First-principles data

At the PBEsol level, Ag₂AlTe₃ [Cc, No. 9] shows a volume of 29.9 Å³/atom. At the vdW-DF3-opt1 level, Ta₃Ag₂ [Fmmm, No. 69] shows a volume of 17.3 Å³/atom. At the r2SCAN+D3(BJ)-ATM level, GaAlB₂P₄ [Cm, No. 8] shows a volume of 15.5 Å³/atom. According to MACE-MPA-0 (machine-learned potential), MgZr2Ti [P4/mmm] has a volume of 21.5 Å³/atom. At the r²SCAN level, Sc₄RuCo [I422, No. 97] shows a volume of 19.2 Å³/atom. At the PBEsol level, Sr₂IrPtGa₄ [Pm, No. 6] shows a volume of 21.1 Å³/atom. At the r²SCAN level, ScHfPd₆ [P4/mmm, No. 123] shows a volume of 15.7 Å³/atom. At the MEAM (force field) level, CoNi₃ [Imm2, No. 44] shows a volume of 11.0 Å³/atom. At the LDA level, Bi₂S₂Se [R-3m, No. 166] shows a volume of 25.3 Å³/atom. At the LDA level, Sc₄CS₃ [I4/mmm, No. 139] shows a volume of 15.5 Å³/atom. At the PBEsol level, CsNaZnS₂ [C2/c, No. 15] shows a volume of 25.7 Å³/atom. According to r²SCAN, YRh₂GaSi [P4/nmm, No. 129] has a volume of 16.9 Å³/atom. According to r²SCAN, RuPt [R-3m] has a volume of 14.4 Å³/atom. At the PET-OMAD-S (machine-learned potential) level, NbMo₄PtAl₂ [Pm, No. 6] shows a volume of 15.3 Å³/atom. According to HSE06, CaSnGe₃O₉ [C2, No. 5] has a volume of 13.1 Å³/atom. At the r²SCAN level, ScMn2Ga4 [I4/mmm] shows a volume of 15.6 Å³/atom. According to r²SCAN, Hf₂ZrIrN [Cmcm, No. 63] has a volume of 16.5 Å³/atom. According to PBEsol, PtCoMn₄ [P2₁/m, No. 11] (remark: doubtful) has a volume of 11.7 Å³/atom. At the PBEsol level, SrPtAgGa2 [P4/nmm] shows a volume of 20.3 Å³/atom. At the PBEsol level, LaPdSi₂ [Cmcm, No. 63] shows a volume of 19.1 Å³/atom. Measurements on ErAg2In (Fm-3m) find a volume of 20.37 Å³/atom (diffraction). According to PET-OMat-S (machine-learned potential), ErAg₂In [Fm-3m, No. 225] has a volume of 21.0 Å³/atom. At the MACE-MPA-0 (machine-learned potential) level, RhNi₃Pt [Cm, No. 8] shows a volume of 12.7 Å³/atom. At the PBEsol level, Ti₃Nb₂Cr₂ [C2/m, No. 12] shows a volume of 15.1 Å³/atom. According to PBEsol, Ta2V2N3 [Fmmm] has a volume of 10.6 Å³/atom.